First-principles data

[HISS] rhombohedral bismuth selenide [R-3m, rhombohedral], Lu_Bi, substitution level 1/14: calculated max. energy gap near E_F = 1.183 eV, calculated electronic gap between occupied and empty levels = 1.183 eV; vs measured: undoped Bi2Se3 (quintuple-layer structure, R-3m): band gap = 0.3 eV (ARPES)